Calculated properties

When BaCaSn2O6 (P4/mmm) is calculated with DFT (PBEsol), the volume is 13.5 Å³ per atom.
We ran DFT (PBEsol) on Al1 Fe1 O6 Sb2 (C2/m, monoclinic) (remark: doubtful) and found that its largest spin moment on one atom is 2.201 μB.
We ran WC on ScInN2 (P4/mmm) and found that its theoretical smallest direct gap is 0.795 eV.
When Mo4 S10 W1 (Cm, monoclinic) ((100) plane strained biaxially by +2%) is calculated with PBE+D3(BJ), the theoretical band gap is 0.84 eV. Experiment gives Mo0.8W0.2S2 (alloy) an optical gap of 1.82 eV (direct, exfoliated monolayer, photoluminescence gap).
When Ge1 S1 (P63/mmc, hexagonal) is calculated with rev-vdW-DF2, the volume is 20.3 Å³ per atom. Measurements on Ge1 S1 (Pnma) find a volume of 20.48 Å³/atom (diffraction).
When B1 C1 Re1 (P63mc, hexagonal) is calculated with PET-OMat-S (machine-learned potential), the volume is 8.8 Å³ per atom.
We ran HSE06@PBE on Hf3 O8 Sn1 (I-42m, tetragonal) and found that its theoretical smallest direct gap is 5.552 eV.
We ran PBE+D3(BJ) on Mo1 S4 W1 (R3m, rhombohedral) (uniaxial strain ε = +3% along [1-100]) and found that its volume is 17.6 Å³ per atom.
We ran DFT (PBEsol) on Al4 As2 P1 Sb1 (I-4, tetragonal) (remark: doubtful) and found that its static permittivity is 12.0.
When an atomically thin sheet of As2 S3 (uniaxial ΔL/L0 = -2% along the in-plane direction orthogonal to a shortest lattice vector) is calculated with DFT (PBEsol), the transverse strain in the plane is 2.219 %.
We ran PET-OMat-S (machine-learned potential) on Fe1 Mg1 Te2 (P3m1, trigonal) and found that its energy of formation is -0.25 eV per atom.
We ran HSEsol on an atomically thin sheet of O2 W1 and found that its ionization potential is 7.06 eV.
We ran DFT (PBE) on GaAlAs2 (P3m1) and found that its shear modulus (Hill average) is 39.21 GPa, its Young's modulus (Hill average) is 97.68 GPa, its elastic constant C11 is 121.9 GPa, its elastic constant C12 is 41.26 GPa and its elastic constant C13 is 27.40 GPa.
When NbWN2Br2 (Cm) is calculated with PBE+D3(BJ), the volume is 16.3 Å³ per atom.
We ran DFT (PBEsol) on Cu1 Mg4 Se5 (I4/mmm, tetragonal) ((001) plane strained biaxially by +1.5%) and found that its volume is 19.8 Å³ per atom.
We ran MACE-MPA-0+D3(BJ) (machine-learned potential) on H2TeO4 (P212121) (-2.25% biaxial strain in the (001) plane) and found that its energy relative to the unstrained cell is 1.662 meV/atom and its mean in-plane stress, positive in tension is -1.011 GPa.
We ran PET-OMat-S (machine-learned potential) on Au1 In4 Sb5 (R3m, rhombohedral) and found that its shear modulus (Hill average) is 9.26 GPa, its Young's modulus (Hill average) is 25.79 GPa, its elastic constant C11 is 59.56 GPa, its elastic constant C12 is 31.83 GPa, its elastic constant C13 is 29.80 GPa and its elastic constant C33 is 59.65 GPa.
We ran MEAM (force field) on Co3 Fe1 Mn2 Ni6 (Pmm2, orthorhombic) ((001) plane strained biaxially by +1.6%) and found that its energy relative to the unstrained cell is 4.185 meV/atom and its mean in-plane stress, positive in tension is 3.640 GPa.
When NbNiAl2 (I-4m2) is calculated with DFT-LDA, the lowest optical phonon at the zone centre (negative if imaginary) is 132.6 cm⁻¹.
When a sheet of Bi2Se2Te is calculated with HSE06 hybrid DFT, the electron affinity is 4.54 eV.
When Hf1 O3 Zn1 (R3c, rhombohedral) is calculated with r2SCAN meta-GGA, the theoretical smallest direct gap is 4.264 eV.
We ran r2SCAN meta-GGA on an atomically thin sheet of S1 Se1 Ti1 (uniaxial ΔL/L0 = +1.2% along the in-plane direction orthogonal to a shortest lattice vector) and found that its lattice constant a is 3.479 Å, its lattice constant b is 6.119 Å, its mean distance to the nearest neighbour is 2.463 Å, its height between the outermost atoms is 3.084 Å, its shortest distance from Se to its first shell of neighbours is 2.569 Å and its longest distance from Se to its first shell of neighbours is 2.570 Å.
We ran DFT (PBE) on Fe4 Ni1 (R-3m, rhombohedral) and found that its lattice constant a is 2.531 Å, its lattice constant c is 31.72 Å, its density is 7.988 g/cm³, its mean distance to the nearest neighbour is 2.524 Å, its shortest distance from Ni to its first shell of neighbours is 2.520 Å and its longest distance from Ni to its first shell of neighbours is 2.531 Å.
When Li1 Mn1 O2 (Fddd, orthorhombic) is calculated with DFT (PBEsol), the volume is 9.0 Å³ per atom. Measurements on Li1 Mn1 O2 (Pmmn) find a volume of 9.23 Å³/atom (diffraction).
We ran PET-OMat-S+D3(BJ) (machine-learned potential) on S3 Se5 Sn4 (Cm, monoclinic) (Cm ordering, 33% unlike pairs) and found that its volume is 24.6 Å³ per atom.
When Se1 Te1 Zn2 (R3m, rhombohedral) (uniaxial strain ε = +2% along [0001]) is calculated with r2SCAN meta-GGA, the mean transverse strain is -0.496 %.
We ran PET-OMat-S (machine-learned potential) on Bi2 Co2 Nb1 Sc1 (R3m, rhombohedral) and found that its shear modulus (Hill average) is 63.13 GPa, its Young's modulus (Hill average) is 158.9 GPa, its elastic constant C11 is 191.4 GPa, its elastic constant C12 is 65.98 GPa, its elastic constant C13 is 72.89 GPa and its elastic constant C33 is 179.4 GPa.
We ran DFT (PBE) on Hf1 O8 Ti1 Zr2 (Pmm2, orthorhombic) and found that its theoretical smallest direct gap is 2.301 eV.
When InGaN2 (P3m1) is calculated with DFT (PBE), the lattice constant a is 3.398 Å, the lattice constant c is 16.69 Å, the density is 6.345 g/cm³, the mean distance to the nearest neighbour is 2.028 Å, the shortest distance from Ga to its first shell of neighbours is 1.947 Å and the longest distance from Ga to its first shell of neighbours is 2.051 Å.
We ran DFT (PBE) on Ge3 Ni4 Si1 (Pm, monoclinic) ((100) plane strained biaxially by +3%) and found that its volume is 13.9 Å³ per atom.
We ran DFT (PBEsol) on Mo5 W3 (Cmm2, orthorhombic) and found that its volume is 15.5 Å³ per atom.
We ran revPBE on Al6 Ga1 P7 (R3m, rhombohedral) (uniaxial strain ε = +2% along [1-100]) and found that its theoretical band gap is 1.52 eV.